Computed values

formula, symmetry, system, expt., functional, remark, atomic volume [Å3/atom]
orthorhombic MoPAs, #36, +3.6% uniaxial strain along [100], -, r²SCAN, -, 16.1
monoclinic Ba4ZrSnO8, #12, -, -, LDA, -, 16.2
tetragonal ordered Sc0.5Ga0.5N, #123, -, -, GGA-PBEsol, -, 10.4
trigonal W2MoO9, #164, +1% biaxial strain in the (0001) plane, -, GGA-PBE, -, 14.2
TiNbSi2, R-3m, -, -, SevenNet-l3i5 (machine-learned potential), doubtful: it relaxed to a cell whose proportions differ from the given one's by over 8%, 16.9
zinc-blende gallium nitride, #216, +3% biaxial strain in the (001) plane, unstrained GaN (P63mc): volume 11.52 Å³/atom (diffraction), GFN1-xTB (tight binding), -, 13.3
rhombohedral Ge2ZrTiO6, #160, -, -, SevenNet-0 (machine-learned potential), -, 13.8
TlGaSb2, P4/mmm, -, -, GGA-PBEsol, -, 25.3
tetragonal MnCo2Ni, #123, -, -, GGA-PBEsol, -, 10.3
monoclinic ScCu2InO4, #12, -0.75% biaxial strain in the (001) plane, -, GGA-PBEsol, -, 13.0
K3Na3Au6As4, Cm, -, -, GGA-PBEsol, -, 25.0
hcp Sc, P63/mmc, -, volume 25.00 Å³/atom (diffraction), GGA-PBEsol, -, 23.6
Ta3NbC4, Pmm2, -, -, PET-OMat-S (machine-learned potential), -, 11.6
cubic LiAuSb, #215, -, -, r²SCAN, -, 22.2
trigonal WMoS3Se, #156, -1.5% biaxial strain in the (0001) plane, -, PBE+D3(BJ), -, 17.5
LaCu2Sn2, P4/nmm, +3% uniaxial strain along [001], unstrained LaCu2Sn2 (P4/nmm): volume 20.94 Å³/atom (diffraction), r²SCAN, -, 21.7
monoclinic Si2CGe, #6, at 1.5 GPa, -, SevenNet-0 (machine-learned potential), doubtful: it relaxed to a cell whose proportions differ from the given one's by over 8%, 15.2
monoclinic ordered Si2.5Ge0.5P4, #6, -, -, GGA-PBEsol, -, 19.9
tetragonal ordered Hf0.25Zr0.75Se2, #115, at 2 GPa, -, LDA, -, 22.2
orthorhombic ordered TaSi0.5Ge0.5, #25, -, -, GGA-PBEsol, -, 16.1
Li2SbAsO6, R-3, R-3 order with 0% unlike pairs, -, GGA-PBEsol, -, 10.5
rhombohedral Ti4VCN4, #160, -, -, SevenNet-l3i5 (machine-learned potential), -, 9.6
KPt2S3, R-3m, -, volume 22.63 Å³/atom (diffraction), GGA-PBEsol, -, 22.8
orthorhombic Nb3Mo3Al2, #25, +0.8% uniaxial strain along [100], -, GGA-PBEsol, -, 16.0